Simulation summary

compound; space group; case; theory; remark; result; measured
orthorhombic KLaCrO4; Cmmm; spins antiparallel between neighbouring (001) planes; DFT (PBEsol); -; net spin moment 0.08 μB per atom; -
Ta3NbC4; Pm-3m; -; MACE-MPA-0 (machine-learned potential); without LO-TO splitting; maximum zone-center phonon frequency (no LO-TO splitting) 540 cm⁻¹; -
Al2AsBi; P-4m2; -; SevenNet-0+D3(BJ) (machine-learned potential); -; "GH 17.16 GPa; Hill Young's modulus EH 46.90 GPa; C11 84.39 GPa; C12 42.24 GPa; C13 50.42 GPa; C33 71.44 GPa"; -
cadmium(II) chloride; -; 2D slab, +0.8% in-plane biaxial strain; SevenNet-0 (machine-learned potential); -; "E_strained − E_unstrained 0.648 meV/atom; average in-plane stress (tensile positive) 0.287 N/m"; -
β-Ge3N4; P63/m; +1% biaxial strain in the (0001) plane; DFT (PBEsol); -; mean atomic volume 12.7 Å^3/atom; -
monoclinic Ge2Sc2Se2Te3; Cm; -; optB88-vdW; -; hole effective mass mh* harmonically averaged over directions 0.242 m_0; -
tetragonal Mg2GeSiAs4; I-4; P = 10 GPa; TASK; -; calculated direct band gap 0.857 eV; -
SnGe2SiO8; Immm; +3% uniaxial strain along [001]; PBE+D3; -; hole effective mass mh* harmonically averaged over directions 1.441 m_0; -
NaCl-type gallium(III) phosphide; -; -; DFT (r2SCAN); -; "N(E) within ~0.2 eV of EF 0.517 states/eV per atom; avg. Fermi velocity vF 8.149 10⁵ m/s; energy relative to wurtzite 456.0 meV/atom"; -
orthorhombic In2AlSb3; Imm2; with the lattice vectors of Ga2AlSb3; DFT (PBEsol); -; "average nearest-neighbor distance ⟨dNN⟩ 2.608 Å; ⟨d⟩ from the In site to its 4 NNs 2.703 Å"; -
hcp nickel; P63/mmc; -1.6% [1-100] uniaxial strain; DFT (PBEsol); -; lowest optical phonon frequency at Γ (imaginary shown as negative) 136.7 cm⁻¹; -
CsAgF2; P4/mmm; -; DFT (LDA); -; calculated direct band gap 1.587 eV; -
trigonal CoCuIn; P3m1; -; MACE-MPA-0 (machine-learned potential); -; mean atomic volume 14.6 Å^3/atom; -
Li3In2; R-3m; -; LAK; -; mean atomic volume 20.0 Å^3/atom; volume = 19.18 Å³/atom (diffraction)
tetragonal lanthanum copper oxyselenide; P4/nmm; ε_biax = +2% in the (001) plane; DFT (PBE); -; "E_strained − E_unstrained 5.929 meV/atom; mean in-plane normal stress in the tension-positive convention 2.592 GPa"; -
orthorhombic FeCoPdAu; Pmmm; applied [001]–[100] shear of +3%; EAM (force field); -; "E_strained − E_unstrained 2.869 meV/atom; shear component of the stress tensor 2.246 GPa"; -
orthorhombic barium manganese fluoride; Cmc21; spin-polarized, FM; DFT (PBE); -; mean atomic volume 16.5 Å^3/atom; BaMnF4 (Cmc21): volume = 16.13 Å³/atom (296 K, diffraction)
InGa3As2Sb2; P3m1; +0.8% biaxial strain in the (0001) plane; DFT (PBE); -; strain perpendicular to the (0001) plane -0.311 %; -
trigonal InBNP; P3m1; with the lattice vectors of GaBNP; r²SCAN+D3(BJ)-ATM; -; "C11 388.7 GPa; C12 170.2 GPa; C13 168.7 GPa; C33 651.5 GPa; C44 -3.55 GPa"; -
Al3InN4; P63mc; +3% biaxial strain in the (0001) plane; HSE06@PBE; -; calculated direct band gap 3.533 eV; -
cubic Co3Te4; Fd-3m; ε_biax = +3% in the (001) plane; DFT (PBE); -; "density 7.550 g/cm3; average nearest-neighbor distance ⟨dNN⟩ 2.487 Å; minimum distance from Te to its nearest neighbors 2.457 Å; maximum first-shell bond length around tellurium 2.598 Å; strain perpendicular to the (001) plane -3.159 %"; -
trigonal NiCuIn3; P3m1; -; DFT (PBE); -; "N(E) within ~0.2 eV of EF 0.266 states/eV per atom; orientationally averaged unscreened plasma frequency 5.438 eV; free-carrier plasma energy in the ab plane 5.791 eV; c-axis Drude plasma frequency 4.654 eV; (ρλ)_avg over directions 15.77 10⁻¹⁶ Ω m²; basal-plane resistivity scaling figure of merit (ρ0λ) 14.20 10⁻¹⁶ Ω m²"; -
monoclinic GeSiO4; P21; -; PET-OMat-S (machine-learned potential); -; lowest optical phonon frequency at Γ (imaginary shown as negative) 56.52 cm⁻¹; -
tetragonal Mg6CdZnO8; P4/mmm; -1% [001] uniaxial strain; DFT (PBEsol); doubtful; hole effective mass mh* harmonically averaged over directions 0.644 m_0; -
Zr2PtNi; Amm2; -; DFT (r2SCAN); -; "N(E) within ~0.2 eV of EF 0.515 states/eV per atom; avg. Fermi velocity vF 3.868 10⁵ m/s"; -
FeB-type HfSi; Pnma; -; DFT (PBE); -; mean atomic volume 17.1 Å^3/atom; volume = 16.97 Å³/atom (diffraction)
rhombohedral Li3RuNi3O8; R-3m; -; DFT (PBEsol); -; "N(E) within ~0.4 eV of EF 0.580 states/eV per atom; spin polarization P close to the Fermi level 27.46 %; largest single-site spin moment (m_max) 0.802 Bohr magnetons"; -
antiperovskite Mn3PdN; -; -; DFT (PBE); not the ground state; net spin moment 1.74 μB per atom; -
rhombohedral RuNi2Cu; R3m; -; DFT (PBEsol); -; net spin moment 0.12 μB per atom; -
tetragonal Ba2ZrPbO6; P4/mmm; -; DFT (r2SCAN); -; calculated E_gap 0.91 eV; -
Sc2BiAlO6; R3; -; DFT (PBE); -; electron effective mass 1.02 m_0; -
tetragonal BiRuO3; P4mm; -; DFT (PBEsol); -; mean atomic volume 12.6 Å^3/atom; -